Simulation summary

Mn23Ho6 [Fm-3m, cubic] by r2SCAN meta-GGA -> volume 17.6 Å³/atom [experiment: volume = 16.20 Å³/atom (diffraction)]
Cd3PI2Cl [Pm, monoclinic] by r2SCAN+rVV10 -> volume 31.6 Å³/atom
CuCd2GaTe4 [I-4] by r2SCAN meta-GGA -> volume 31.0 Å³/atom
Cu2Te3 [C2/m, monoclinic] by r2SCAN+rVV10 -> volume 22.9 Å³/atom
K4GaAl2Si3O12Br [Cc] by r2SCAN meta-GGA -> volume 17.8 Å³/atom
Co4Cu3BiO12 [Im-3, cubic] by r2SCAN+U -> volume 9.1 Å³/atom
YSbSe3 [Pnma] by r2SCAN+rVV10 -> volume 26.1 Å³/atom
Fe2Ba3O6 [P21/c, monoclinic] by r2SCAN+U -> volume 20.1 Å³/atom
PdCa4O6 [R-3c, rhombohedral] by r2SCAN meta-GGA -> volume 12.6 Å³/atom
ordered CaTe0.25Se0.75 [R3m, rhombohedral] by r2SCAN meta-GGA -> volume 37.3 Å³/atom
Ga9Co2Sc3 [Immm, orthorhombic] by r2SCAN meta-GGA -> volume 15.7 Å³/atom
Zn5La [P6/mmm, hexagonal] by r2SCAN meta-GGA -> volume 17.8 Å³/atom [experiment: volume = 18.36 Å³/atom (296 K, diffraction)]
ErNaTe2 [R-3m, rhombohedral] by r2SCAN+rVV10 -> volume 30.5 Å³/atom
InSbSe4 [P2/m, monoclinic] by r2SCAN+rVV10 -> volume 26.0 Å³/atom
Mn4Cu3SrO12 [Im-3, cubic] by r2SCAN+U+rVV10 -> volume 9.4 Å³/atom
rock salt MgSe by r2SCAN meta-GGA -> volume 20.5 Å³/atom
IrLiK3O4 [C2/c, monoclinic] by r2SCAN meta-GGA -> volume 16.3 Å³/atom
BiTe2S6 [C2/m] by vdW-DF-cx -> volume 24.1 Å³/atom
Nb3AsTe3 [P63/m] by r2SCAN meta-GGA -> volume 24.4 Å³/atom
RuNiSe4 [P21/c, monoclinic] by DFT (PBEsol) -> volume 17.1 Å³/atom
Th2N2Se [P-3m1, trigonal] by r2SCAN meta-GGA -> volume 20.3 Å³/atom
Li2BaSnTe4 [I-42m] by r2SCAN+rVV10 -> volume 33.2 Å³/atom
Fe4B [Pm-3m, cubic] by r2SCAN meta-GGA -> volume 11.6 Å³/atom
Bi2Cd2Na [P4/nmm, tetragonal] by r2SCAN+rVV10 -> volume 31.3 Å³/atom